Task: estimate the DFT (PBEsol) result for CsCdSbCl6 (P312, no. 149).
Answer: softest optical mode frequency at q = 0 (negative if unstable) 27.47 cm⁻¹, mean electronic dielectric constant ε∞ 3.106, orientationally averaged refractive index in the long-wavelength limit 1.762 and refractive index difference ne − no -0.173

Q: What does rVV10 give for Al2Te5 (Cmc2_1, no. 36) (under biaxial strain of +2% in the (001) plane)?
A: The softest optical mode frequency at q = 0 (negative if unstable) is 18.71 cm⁻¹.

Q: What does evGW0@r2SCAN give for LiSn2Cl5 (P1, no. 1)?
A: The calculated smallest direct gap is 4.423 eV.

Q: What does TM give for CoAuBi3 (P21/m) (-1% biaxial strain in the (001) plane)?
A: The electronic DOS in a window of about ±0.2 eV centered on the Fermi energy is 0.579 states/eV per atom.

Task: estimate the PET-OMAD-S (machine-learned potential) result for defect chalcopyrite CdAl2Te4 (I-4).
Answer: G_VRH 17.85 GPa, Young's modulus (Voigt–Reuss–Hill average) 44.42 GPa, C11 42.42 GPa, C12 17.60 GPa, C13 23.81 GPa and C33 47.60 GPa

Q: What does r2SCAN+D3(BJ) give for In2TlAl2Sb5 (Imm2, no. 44) (under an applied pressure of 6 GPa)?
A: The average volume per atom is 30 Å³ per atom.

Q: What does DFT (r2SCAN) give for TaMoSi4C6 (P3m1, no. 156) (remark: without LO-TO splitting)?
A: The top zone-centre optical mode is 814 cm⁻¹.

Q: What does DFT (LDA) give for Sr2Sc (I4/mmm, no. 139) (remark: doubtful)?
A: The electronic DOS in a window of about ±0.2 eV centered on the Fermi energy is 1.750 states/eV per atom, the orientationally averaged unscreened plasma frequency is 1.860 eV, the in-plane Drude plasma frequency is 1.989 eV and the Drude ħω_p (c-axis component) is 1.571 eV.

Task: estimate the PET-MAD-S 1.6 (machine-learned potential) result for Al2Ga4PAs5 (Pmm2).
Answer: isotropic aggregate VS 3.015 km/s and Debye temperature from elastic constants 353.3 K

Task: estimate the TPSSh result for Al2Te3 (Cc, no. 9) (under an applied pressure of 2 GPa).
Answer: calculated bandgap energy 2.0 eV
Experimentally, Al2Te3 (hexagonal, P63mc) at ambient pressure has a band gap of 2.3 eV.

Q: What does SevenNet-0 (machine-learned potential) give for C15 ZrCo2 (Fd-3m) (+1.6% uniaxial strain along [001])?
A: The average volume per atom is 14 Å³ per atom.
In the lab, unstrained ZrCo2 (Fd-3m) shows a volume of 13.89 Å³/atom (diffraction).

Q: What does DFT (r2SCAN) give for Rb2HfBr4I2 (C2/m, no. 12) (uniaxially strained by -2.4% along [010])?
A: The average volume per atom is 38 Å³ per atom.

Task: estimate the GW (G0W0 from r2SCAN) result for Ga2Se2S (Cm, no. 8).
Answer: calculated smallest direct gap 2.106 eV

Task: estimate the vdW-DF-cx result for Sc2PdRh (P4/mmm, no. 123).
Answer: calculated bandgap energy 0.0 eV

Task: estimate the hybrid DFT (HSE06) result for CsCl-type CoSi (Pm-3m, no. 221) (under biaxial strain of -1.5% in the (001) plane).
Answer: average volume per atom 10 Å³ per atom

Task: estimate the BEEF-vdW result for H3SBr (R3m) (-1.5% uniaxial strain along [1-100]) (remark: doubtful: it relaxed to a cell whose proportions differ from the given one's by over 8%; without LO-TO splitting).
Answer: top zone-centre optical mode 2188 cm⁻¹

Q: What does HLE17 give for Sn4SSeTe2 (Pm)?
A: The electron effective mass is 0.36 m_0.

Q: What does BEEF-vdW give for A15 V3Al?
A: The net magnetization is 0.2 μB per atom.

Task: estimate the hybrid DFT (HSE06) result for Pt3Au2Cu (P-3m1, no. 164).
Answer: average volume per atom 15 Å³ per atom

Task: estimate the DFT (r2SCAN) result for NaMoTl2F6 (Fm-3m, no. 225) (under biaxial strain of +2% in the (111) plane).
Answer: average volume per atom 16 Å³ per atom
Experiment gives unstrained NaMoTl2F6 (Fm-3m) a volume of 16.17 Å³/atom (diffraction).

Q: What does DFT (PBEsol) give for Sr2RuRhSi2 (P-4m2)?
A: The softest optical mode frequency at q = 0 (negative if unstable) is 104.5 cm⁻¹.

Task: estimate the GAM result for Pt2CuAl (Pmmm, no. 47).
Answer: average volume per atom 14 Å³ per atom

Q: What does DFT (r2SCAN) give for Mg6IrRh2Cu3 (C2/m)?
A: The minimum first-shell distance around Mg is 2.670 Å and the longest Mg–neighbour distance in the first coordination sphere is 3.158 Å.

Q: What does r2SCAN50 give for Ba2CN2O (R-3m, no. 166)?
A: The calculated smallest direct gap is 6.956 eV.

Task: estimate the hybrid DFT (HSE06) result for Hf2Co3Al (R-3m, no. 166).
Answer: calculated bandgap energy 0.0 eV

Task: estimate the MACE-MPA-0 (machine-learned potential) result for Y2Sc2SeS3 (Pm, no. 6).
Answer: formation energy per atom -1.8 eV/atom

Task: estimate the ωB97X result for rhombohedral BaTiO3 (uniaxially strained by -1.6% along [1-100]).
Answer: calculated smallest direct gap 8.966 eV
Experiment gives unstrained BaTiO3 (P4mm) a smallest direct gap of 3.05 eV (298 K, optical absorption).

Q: What does DFT (PBEsol) give for Ca3AlN (Pm-3m, no. 221)?
A: The softest optical mode frequency at q = 0 (negative if unstable) is 151.0 cm⁻¹, the EPC constant λ is 0.290 and the mean free path le of conduction electrons at room temperature is 5.477 nm.

Q: What does DFT (PBEsol) give for Ga2AlN3 (I-4m2, no. 119) (under an applied pressure of 2.5 GPa) (remark: without LO-TO splitting)?
A: The top zone-centre optical mode is 744 cm⁻¹.

Q: What does DFT (r2SCAN) give for fcc Au (uniaxial [001] strain of +3%, laterally clamped)?
A: The avg. NN distance rNN is 2.916 Å, the minimum first-shell distance around Au is 2.916 Å and the longest Au–neighbour distance in the first coordination sphere is 2.960 Å.

Q: What does DFT (PBEsol) give for VWAl (Cmcm, no. 63)?
A: The softest optical mode frequency at q = 0 (negative if unstable) is 69.32 cm⁻¹, the EPC constant λ is 0.266 and the mean free path le of conduction electrons at room temperature is 9.933 nm.

Task: estimate the MVS result for Mg2Zn3O5 (I-4m2, no. 119).
Answer: electron effective mass 0.30 m_0